DFT results

MnFeAlO4 [Imma] by DFT-r2SCAN -> largest atomic magnetic moment 3.86 μ_B, μ_0M 0.00 T, ferromagnetic stabilization energy relative to the lowest competing magnetic order -207 meV per magnetic atom
KGdTe4 [P4/nbm] by DFT-r2SCAN -> largest atomic magnetic moment 7.07 μ_B, μ_0M 0.00 T, ferromagnetic stabilization energy relative to the lowest competing magnetic order -3 meV per magnetic atom
FeN [P63mc] by DFT-r2SCAN -> largest atomic magnetic moment 3.23 μ_B, μ_0M 0.00 T, ferromagnetic stabilization energy relative to the lowest competing magnetic order -450 meV per magnetic atom
CsMnBr3 [Pm-3m] by r2SCAN+U+rVV10 -> largest atomic magnetic moment 4.53 μ_B, μ_0M 0.00 T, ferromagnetic stabilization energy relative to the lowest competing magnetic order -31 meV per magnetic atom; vs experiment: CsMnBr3 (P63/mmc): ordered moment 3.3 μB (for Mn, neutron diffraction)
orthorhombic CrF3 [Imma, #74] by DFT-HSE06 -> largest atomic magnetic moment 2.42 μ_B, μ_0M 0.00 T, ferromagnetic stabilization energy relative to the lowest competing magnetic order -30 meV per magnetic atom; vs experiment: CrF3 (rhombohedral VF3 type, R-3c): ordered moment 3 μB (for Cr, neutron diffraction)
TiNi4Te [F-43m] by DFT-r2SCAN -> largest atomic magnetic moment 0.44 μ_B, μ_0M 0.30 T, abs((N_↑ − N_↓)/(N_↑ + N_↓)) at E_F 1 %, ferromagnetic stabilization energy relative to the lowest competing magnetic order 16 meV per magnetic atom
tetragonal LaFe4B4 [P42/n, #86] by DFT-r2SCAN -> largest atomic magnetic moment 1.72 μ_B, μ_0M 0.00 T, abs((N_↑ − N_↓)/(N_↑ + N_↓)) at E_F 0.0 %, ferromagnetic stabilization energy relative to the lowest competing magnetic order -57 meV per magnetic atom
hexagonal Mn3Cu3As2P [P-62m, #189] by DFT-r2SCAN -> largest atomic magnetic moment 4.04 μ_B, μ_0M 0.44 T, abs((N_↑ − N_↓)/(N_↑ + N_↓)) at E_F 27 %, ferromagnetic stabilization energy relative to the lowest competing magnetic order -233.1 meV per magnetic atom